First-principles data

SCAN gives B20 RuGe (at p = 8 GPa) a cell volume per atom of 13.6 Å³/atom. rev-vdW-DF2 predicts that WMoSTe₃ [P3̄m1, no. 164] has a cell volume per atom of 23.4 Å³/atom. MACE-MPA-0 (machine-learned potential) gives SrAgAs [P63/mmc] (-1.2% uniaxial strain along [1-100]) a cell volume per atom of 25.4 Å³/atom. When unstrained SrAgAs (P63/mmc) is measured, the volume is 24.55 Å³/atom (diffraction). PBE predicts that BaCaF2Cl2 [R-3m] has a cell volume per atom of 24.9 Å³/atom. PBE gives tantalum zirconium niobium silicide (TaZr₂NbSi₄) [Pmmm, no. 47] a cell volume per atom of 17.0 Å³/atom. LDA gives HgPbAsBi [R3m] a cell volume per atom of 33.3 Å³/atom. PBE gives TaNb₄CN₄ [Amm2, no. 38] (at p = 8 GPa) a cell volume per atom of 10.8 Å³/atom. PBE+U predicts that praseodymium gallium carbide (Pr₃GaC) [Pm3̄m, no. 221] has a cell volume per atom of 26.4 Å³/atom. MACE-MPA-0 (machine-learned potential) predicts that Ni4SiGe3 [Pm] (+1% biaxial strain in the (001) plane) has a cell volume per atom of 13.4 Å³/atom. SevenNet-l3i5 (machine-learned potential) predicts that palladium nickel germanide (PdNiGe₂) [P2₁/m, no. 11] (biaxially strained by -3% in the (001) plane) has a cell volume per atom of 15.1 Å³/atom. PET-OMat-S (machine-learned potential) gives Al₃BP₃Sb [P3m1, no. 156] a cell volume per atom of 20.3 Å³/atom. PET-OMat-S (machine-learned potential) gives TaRuAlCo [Pmmm] a cell volume per atom of 14.1 Å³/atom.